First-principles data

| formula | space group | lab value | method | volume per atom [Å³/atom] |
|---|---|---|---|---|
| rutile-type NiF2 | - | volume 11.11 Å³/atom (diffraction) | r²SCAN+D3 | 10.9 |
| SnMnPd2 | Fm-3m | volume 16.25 Å³/atom (diffraction) | PBE+D3 | 15.9 |
| Na2O2 | P-62m | volume 12.48 Å³/atom (diffraction) | r²SCAN0 | 11.9 |
| tetragonal Mn2Sb | - | volume 18.17 Å³/atom (diffraction) | r²SCANh | 19.8 |